First-principles data

Formula & Symmetry & System & Method & Result & measured \\
\hline
Ba4 Ca1 In2 Pt1 & Fmmm, No. 69 & - & r²SCAN & E_f -0.54 eV/atom & - \\
beta-LiGaO₂ & - & - & HSE & computed lowest direct bandgap 5.09 eV; ρ_calc 4.18 g/cm³; energy above the lowest-energy combination of other phases -100 meV per atom & band gap = 5.6 eV (powder, optical band gap), density = 4.17 g/cm³ (orthorhombic, single crystal) \\
Cs2 In1 O3 Rb1 & C2/m, No. 12 & - & r2SCAN+rVV10 & E_f -1.59 eV/atom & - \\
CuInP2S6 & P31c & - & r2SCAN+rVV10 & mean atomic volume 21.0 Å³ per atom & - \\
Ca2SiO3(OH)2 & Pbca & - & r²SCAN & compression modulus 79 GPa & - \\
LaOSe & I4/mmm & - & GGA-PBE & energy above the lowest-energy combination of other phases 52 meV per atom & - \\
zircon-type TbCrO₄ & - & - & GGA-PBE & ρ_calc 5.59 g/cm³; energy above the lowest-energy combination of other phases -46 meV per atom; density of states at the Fermi level 0.78 per eV per atom & - \\
Co1 Rh3 S8 & R3̄, No. 148 & - & r²SCAN & ρ_calc 5.60 g/cm³; cohesive energy 4.22 eV/atom; density of states at the Fermi level 0.469 per eV per atom & - \\
Ca1 Cl5 Cs1 Zn1 & C2/c, No. 15 & - & HSE & computed energy band gap 6.22 eV & - \\
LiMoO2 & Pmmn & - & r2SCAN+U & ρ_calc 5.47 g/cm³; energy above the lowest-energy combination of other phases 30 meV per atom & - \\
B2 C1 U3 & P3m1, No. 156 & - & r²SCAN & ρ_calc 15.06 g/cm³; energy above the lowest-energy combination of other phases 168 meV per atom; cohesive energy 6.32 eV/atom; density of states at the Fermi level 0.85 per eV per atom & - \\
B2 Co3 Ti1 & R3̄m, No. 166 & - & GGA-PBE & E_f -0.53 eV/atom & - \\
Ag1 Ba2 O6 Sb1 & Fm3̄m, No. 225 & - & r²SCAN & E_f -1.88 eV/atom & - \\
B4 Li7 Ni2 Rh5 & Amm2, No. 38 & - & r²SCAN & computed energy band gap 0.00 eV & - \\
H3 I3 N1 P1 & Cm, No. 8 & - & HSE & computed lowest direct bandgap 2.76 eV & - \\
Pt5SiSb & P4/mmm & - & r²SCAN & compression modulus 211 GPa & - \\
Br1 Cl5 Pd3 & P1̄, No. 2 & gap: HSE06, wavelength: 2000, thickness: 500 & r2SCAN+rVV10 & computed Kane energy parameter of the lowest vertical band-to-band transition 0.00 eV & - \\
Ca1 Cs1 Rb1 Si4 & P2₁/m, No. 11 & - & r²SCAN & magnetic moment 0.00 μB/atom & - \\
LiFeO2 & P21 & - & r2SCAN+U & magnetic moment 0.00 μB/atom & - \\
Ca3 Cl3 P1 & Pm3̄m, No. 221 & - & evGW0 from PBE & smallest direct gap from eigenvalue self-consistent GW0 3.98 eV & - \\
Cd2 Fe1 O4 & P2₁/c, No. 14 & double counting: following, kelvin: 600 & PBEsol+DMFT at 600 K & magnetic-ion contribution to the states at the poorer edge of that gap 42 % & - \\
MoS2Cl3 & P-1 & - & r2SCAN+U+rVV10 & E_f -0.65 eV/atom & - \\
Hg3 Na5 & C2/m, No. 12 & - & GGA-PBE & computed energy band gap 0.00 eV & - \\
Ga4 V5 & P6₃/mcm, No. 193 & - & GGA-PBE & E_f -0.18 eV/atom & - \\